Computed values

Li2TiF6 (P42/mnm) by the RPA on the volume (on PBEsol's orbitals) => volume by the RPA 10.60 Å³ per atom; vs experiment: volume 10.64 Å³/atom (diffraction)